1. ZrIr8 [I4/mmm]: LAK mean density of states in a window of roughly ±0.2 eV centred on EF 1.069 states/eV per atom
2. Hf2ZrTiN4 [C2/m], +1% uniaxial strain along [100]: WC theoretical band gap 0.0 eV
3. Sc2Rh4Zn2B [I4/mmm]: MACE-MPA-0 (machine-learned potential) G_VRH 32.60 GPa, isotropic Young's modulus in the Voigt–Reuss–Hill (VRH) scheme 91.23 GPa, elastic stiffness c11 268.0 GPa, elastic stiffness c12 70.14 GPa, elastic stiffness c13 121.0 GPa, elastic stiffness c33 199.9 GPa
4. Pd2Te [P6_3/mmc]: HSE06 hybrid DFT V/N 19 Å³ per atom
5. LuFeNSe [P4/mmm]: r2SCAN meta-GGA (remark: not the ground state) maximum local spin moment 3.280 μB
6. SrV2O4 [Cmcm]: DFT (PBEsol) lowest optical-branch frequency at the BZ center (negative for an imaginary mode) 116.9 cm-1
7. Ta4FeCu3 [Pmmm]: DFT (PBEsol) ΔHf 0.1 eV atom⁻¹
8. AuIn [P2_1/m]: DFT (PBEsol) mean density of states in a window of roughly ±0.2 eV centred on EF 0.286 states/eV per atom, ⟨vF⟩ 11.17 10⁵ m/s
9. In5P2As2Sb [R3m]: r2SCAN meta-GGA ΔHf -0.3 eV atom⁻¹
10. CdMnTe2 [Cm], +2% (001) biaxial strain: HSE06 hybrid DFT theoretical band gap 1.9 eV [observed: unstrained CdMnTe2 (alloy, F-43m): band gap 2.1 eV (293 K, optical absorption edge)]
11. LaO2 [Fm-3m]: r2SCAN meta-GGA mean density of states in a window of roughly ±0.2 eV centred on EF 1.902 states/eV per atom, ⟨vF⟩ 1.621 10⁵ m/s
12. Y2Co2In [Immm]: BEEF-vdW ΔHf -0.3 eV atom⁻¹
13. MgNbRuAl [F-43m]: DFT-LDA lowest optical-branch frequency at the BZ center (negative for an imaginary mode) 192.6 cm-1
14. Li4FeAs2 [Immm]: DFT (PBEsol) net spin moment 0.4 μB per atom
15. Nb2CoAl3 [R-3m]: HSE06 hybrid DFT theoretical band gap 0.0 eV
16. AgAu5In2 [Pmm2], using the CoAu5In2 cell parameters: r2SCAN meta-GGA mean nearest-neighbour distance 2.876 angstrom, ⟨d⟩ from the Ag site to its 12 NNs 2.925 angstrom
17. C6H18AlCl3N2 [Pnma], uniaxially strained by +1% along [100]: B1WC theoretical minimum direct energy gap 7.373 eV
18. TaCo4Au [F-43m]: DFT-LDA ΔHf -0.2 eV atom⁻¹
19. RhAu8 [I4/mmm], uniaxially strained by -3% along [001]: PET-OMat-S (machine-learned potential) V/N 17 Å³ per atom
20. SrNiCl6 [R-3]: DFT (PBEsol) elastic stiffness c11 42.08 GPa, elastic stiffness c12 23.54 GPa, elastic stiffness c13 22.94 GPa, elastic stiffness c33 49.68 GPa, elastic stiffness c44 10.86 GPa
21. HfSnSe2Te2 [P3m1], 6 GPa: MS2 mean density of states in a window of roughly ±0.4 eV centred on EF 0.285 states/eV per atom
22. MoTe2 [P63mc], on the lattice of ZrTe2: SCAN+rVV10 mean density of states in a window of roughly ±0.2 eV centred on EF 0.788 states/eV per atom
23. wolframite nickel tungstate, +2% (010) biaxial strain: WC theoretical band gap 0.3 eV [observed: unstrained NiWO4 (wolframite, P2/c): band gap 2.97 eV]
24. W6IrRh [Pm-3]: r²SCAN+SOC V/N 15 Å³ per atom
25. CdScPdNi [P-43m]: OFR2 theoretical band gap 0.0 eV
26. Mn2FeGe [P4/mmm]: rMS-RPBEl V/N 12 Å³ per atom
27. Ba2Pd2Ag [C2/c]: DFT (PBEsol) ΔHf -0.5 eV atom⁻¹
28. ordered CsMgZn3As1.5P1.5 [Fmm2], Fmm2 atomic arrangement with 47% mixed pairs: PET-OMat-S (machine-learned potential) ΔHf -0.4 eV atom⁻¹
29. MgMn3Hg2Te6 [C2], using the MgCd3Hg2Te6 cell parameters: DFT (PBEsol) net spin moment 1.2 μB per atom
30. chalcopyrite cadmium germanium arsenide: HSE06 hybrid DFT theoretical minimum direct energy gap 0.449 eV [observed: band gap 0.53 eV (chalcopyrite, 298 K)]
31. potassium magnesium phosphate (KMgPO4) [P2_1/c]: r2SCAN meta-GGA lowest optical-branch frequency at the BZ center (negative for an imaginary mode) 43.47 cm-1, mean electronic dielectric constant ε∞ 2.268, directionally averaged long-wavelength refractive index 1.506
32. Sc5GaN6 [C2/m], +1% biaxial strain in the (001) plane: GW (G0W0@PBEsol) theoretical band gap 1.5 eV